r2SCAN+rVV10 predicts that Ge7 La4 Ni6 Pt2 Si1 (space group I-42m, tetragonal) has an atomic volume of 17.3 Å3/atom.
MACE-MPA-0 (machine-learned potential) gives CrFe2Rh (space group I-4m2) an atomic volume of 12.3 Å3/atom.
r2SCAN+D3(BJ) gives C2H2N4O12 (space group P21/c) (+1.2% biaxial strain in the (010) plane) an atomic volume of 11.4 Å3/atom. In the lab, unstrained C2H2N4O12 (P21/c) shows a volume of 11.43 Å³/atom (173 K, diffraction).
DFT (PBEsol) gives Cr1 In2 O6 (space group I-42m, tetragonal) an atomic volume of 12.2 Å3/atom.
r2SCAN meta-GGA predicts that C8 Si5 Ti3 (space group P3m1, trigonal) has an atomic volume of 11.4 Å3/atom.
MACE-MPA-0 (machine-learned potential) predicts that Co2 Ga3 Ni1 (space group P4/mmm, tetragonal) (ε_biax = -1.5% in the (001) plane) (remark: doubtful: it relaxed to a cell whose proportions differ from the given one's by over 8%) has an atomic volume of 12.0 Å3/atom.
PET-OMat-S (machine-learned potential) gives Ta6Al7 (space group R-3m) (-2% uniaxial strain along [11-20]) an atomic volume of 16.1 Å3/atom.
r2SCAN-L gives Be1 Se2 (space group Pnnm, orthorhombic) (at a pressure of 4 GPa) an atomic volume of 17.0 Å3/atom.
PET-OMat-S (machine-learned potential) gives O3 Sr1 Zr1 (space group R-3, rhombohedral) an atomic volume of 15.3 Å3/atom. As measured, O3 Sr1 Zr1 (Pnma) has a volume of 13.79 Å³/atom (diffraction).
HSE06 hybrid DFT gives Cu3 V1 (space group P63/mmc, hexagonal) (remark: not the ground state) an atomic volume of 13.2 Å3/atom.
DFT (PBEsol) gives ordered Zr2Te2.5S0.5 (space group C2/m, monoclinic) an atomic volume of 25.3 Å3/atom.
r2SCAN+rVV10 predicts that Cr3 Pd1 (space group Pm-3n, cubic) has an atomic volume of 12.2 Å3/atom.
BEEF-vdW gives Au4 Ga1 (space group I-42m, tetragonal) an atomic volume of 20.1 Å3/atom.
vdW-DF-C09 gives Hf1 Hg1 N2 (space group P3m1, trigonal) an atomic volume of 13.9 Å3/atom.
r2SCAN+D4 predicts that He (space group P63/mmc, hexagonal) (remark: doubtful: the cell may not be fully relaxed) has an atomic volume of 18.5 Å3/atom.
DFT (PBEsol) predicts that Co3NiAl2 (space group Cm) (+0.8% biaxial strain in the (100) plane) has an atomic volume of 11.3 Å3/atom.
DFT (PBEsol) gives ordered Zn0.4Hg0.6Te (space group I-4m2, tetragonal) an atomic volume of 31.8 Å3/atom.
r2SCAN meta-GGA predicts that Mn4 Nb1 W1 (space group P-3m1, trigonal) (ε_biax = +2% in the (0001) plane) has an atomic volume of 12.8 Å3/atom.
rigid-ion Morse (force field) predicts that Ba3Sr2ZnO6 (space group C2) has an atomic volume of 17.9 Å3/atom.
MACE-MPA-0 (machine-learned potential) gives Ge3 Pd1 Ru5 (space group Amm2, orthorhombic) an atomic volume of 14.8 Å3/atom.
rVV10 predicts that O (space group P42/mnm, tetragonal) (remark: doubtful: two programs disagree under rVV10) has an atomic volume of 16.7 Å3/atom.
PET-OMat-S (machine-learned potential) predicts that Ca2 Pt1 Rh3 (space group R-3m, rhombohedral) (at a pressure of 5 GPa) has an atomic volume of 17.6 Å3/atom.
r2SCAN meta-GGA gives Ga2 Ni1 Sc2 (space group Amm2, orthorhombic) an atomic volume of 17.1 Å3/atom.
rVV10 predicts that C8H20Cu2I2N4S4 (space group P-1) has an atomic volume of 12.2 Å3/atom. Measurements on it find a volume of 12.75 Å³/atom (296 K, diffraction).
BLYP gives Mn1 Sb2 Yb1 (space group P4/nmm, tetragonal) (parallel spins) an atomic volume of 24.7 Å3/atom.
r2SCAN meta-GGA predicts that C2 Nb3 P2 Zr1 (space group P3m1, trigonal) has an atomic volume of 14.1 Å3/atom.
DFT (PBEsol) predicts that Cu2B2S2TeSe (space group C2) has an atomic volume of 16.1 Å3/atom.
DFT (PBEsol) gives Cd2 Pb3 S6 Sn1 (space group P-3m1, trigonal) an atomic volume of 23.3 Å3/atom.
DFT (PBEsol) predicts that TiCoPtAl (space group Pmma) (+1.5% uniaxial strain along [010]) has an atomic volume of 13.6 Å3/atom.
r2SCAN meta-GGA predicts that Pt5S5O3 (space group Cm) has an atomic volume of 17.7 Å3/atom.
r2SCAN meta-GGA gives In2 Sr1 (space group P6/mmm, hexagonal) (remark: doubtful: it relaxed to a cell whose proportions differ from the given one's by over 8%) an atomic volume of 31.0 Å3/atom.
r2SCAN meta-GGA gives Mo1 Ni7 (space group Fm-3m, cubic) (remark: doubtful) an atomic volume of 11.1 Å3/atom.